First-principles data

## Ca₂ZnN₂ (space group I4/mmm), 4 GPa
PBE results
computed electronic band gap: 0.6 eV
measured: Ca2ZnN2 (crystalline Ca2ZnN2, I4/mmm) at ambient pressure: band gap = 1.6 eV (powder)

## ordered Sn₀.₅Si₀.₅O₂ (space group Cmmm), using the SnGeO₄ cell parameters
HSE06@PBE results
computed electronic band gap: 2.9 eV

## KInTe₂ (space group I4/mcm), using the TlInTe₂ cell parameters
PBE0@PBE results
computed electronic band gap: 2.2 eV

## B2 cobalt aluminide (space group Pm-3m)
PBE results
computed electronic band gap: 0.0 eV
measured: band gap = 0 eV (metallic, no gap)

## tiemannite (mercury selenide), 6 GPa
PBEsol results
computed electronic band gap: 0.0 eV
measured: HgSe (F-43m) at ambient pressure: band gap = 0.0 eV (zero-gap material)

## O3-NaRhO2 (space group R-3m), +3% biaxial strain in the (0001) plane, other dimensions held
SCAN results
computed electronic band gap: 1.6 eV
measured: unstrained NaRhO2 (R-3m): band gap = 1.8 eV (298 K, UV-vis diffuse reflectance)

## boron subphosphide (space group R-3m), +2.4% (0001) biaxial strain
HSE06@PBE results
remark: doubtful: the k-points may have missed a band edge, or a crossing of bands
computed electronic band gap: 3.3 eV
measured: unstrained B6P (boron carbide type, R-3m): band gap = 3.3 eV (300 K, indirect, E perpendicular to c, optical absorption)

## KO3Br (space group R3m), +2.4% biaxial strain in the (0001) plane
HSE06@PBE results
computed electronic band gap: 5.1 eV

## C15 LaNi₂
LDA results
computed electronic band gap: 0.0 eV
measured: LaNi2 (phase not stated): band gap = 0 eV (a metal, no gap)

## wurtzite silicon carbide, uniaxial strain ∥ [0001]: +1.2%
WC results
computed electronic band gap: 2.1 eV
measured: unstrained SiC (2H, P63mc): band gap = 3.3 eV (indirect)

## Ti₃Ni₂ (space group P-3m1)
r2SCAN results
computed electronic band gap: 0.0 eV

## magnesium oxide, uniaxial strain ∥ [001]: -1.6%
HSE06@PBE results
computed electronic band gap: 6.6 eV
measured: unstrained MgO (rock-salt, Fm-3m): band gap = 7.8 eV (approximate)